First-principles data

r2SCAN run on NbRuAs (space group F4̄3m), 99Ru Mössbauer effect finished: isomer shift against Ru metal (Ru) = -0.22 mm/s, quadrupole coupling (Ru) = 0.00 mm/s
r2SCAN run on YNiRuGa₂ (space group I4̄m2) finished: interband ε2 (0.5 eV) = 56, interband ε2 (0.75 eV) = 28, interband ε2 (1 eV) = 31, interband ε2 (1.25 eV) = 27, interband ε2 (1.5 eV) = 24, interband ε2 (2 eV) = 17
r2SCAN+rVV10 run on C₁₄H₁₄O₃ (space group P1̄) finished: elastic constant (C11) = 21.1 GPa, elastic constant (C12) = 6.6 GPa, elastic constant (C13) = 6.6 GPa, elastic constant (C22) = 31.8 GPa, elastic constant (C23) = 8.6 GPa, elastic constant (C33) = 31.2 GPa
r2SCAN run on CaRu2B6 (space group Immm) finished: resistivity times mean free path along worst axis = 19.4 ×10⁻¹⁶ Ω m²
GW (G0W0@r2SCAN) run on tetragonal double perovskite Ba₂YTaO₆ finished: computed band gap = 5.59 eV [experimental value: Ba2YTaO6 (Fm-3m): band gap 4.6 eV (powder, diffuse reflectance)]
r2SCAN+rVV10 shifted to the HSE06 gap run on GaSiPS (space group P3m1) finished: computed onset above band gap = 1.09 eV, onset of direct absorption at 10 per μm = 3.45 eV, direct absorption at 589 nm = 0.00 per μm, efficiency of an ideal solar cell 0.5 μm thick by direct absorption = 3.9 %
r2SCAN+U+rVV10 run on KNiInCl6 (space group P312) finished: magnetisation = 0.097 T
r2SCAN+rVV10 run on C₉H₁₀N₄S₂ (space group P1̄) finished: mean Bader charge (C) = 0.35 e, mean Bader charge (H) = 0.17 e, mean Bader charge (N) = -1.32 e, mean Bader charge (S) = 0.23 e
r2SCAN run on Sc₃MgC (space group C2/m) finished: states at the Fermi level per eV per atom of its element (Sc 3d) = 0.79, states at the Fermi level per eV per atom of its element (C 2p) = 0.082
r2SCAN run on MgIrNbO6 (space group P42nm) finished: formation energy = -2.08 eV per atom
r2SCAN run on Ta₄ZnGe (space group P4/mcc) finished: mean interband ε2 from 800 to 2500 nm = 28
r2SCAN run on ZrIr₂ (space group Fd3̄m) finished: absorption of a small sphere in water (400 to 700 nm) = 8.9 μm²/μm³, absorption of a small sphere in water (700 to 1350 nm) = 2.9 μm²/μm³
r2SCAN run on BaWO₂F₄ (space group P2/c) finished: mean Bader charge (Ba) = 1.77 e, mean Bader charge (W) = 3.19 e, mean Bader charge (O) = -0.99 e, mean Bader charge (F) = -0.75 e
r2SCAN run on SrBiPuO6 (space group P-31c) finished: formation energy = -2.29 eV per atom
r2SCAN+rVV10 run on Li₂Pb₂O₃ (space group P2₁/c) finished: energy above hull = 90 meV/atom, cohesive energy = 4.07 eV/atom, density = 6.68 g/cm³, formation energy with spin-orbit coupling = -1.437 eV/atom
r2SCAN run on HfNbMoIr (space group F4̄3m) finished: absorption of a small sphere in water (400 to 700 nm) = 7.1 μm²/μm³, absorption of a small sphere in water (700 to 1350 nm) = 3.0 μm²/μm³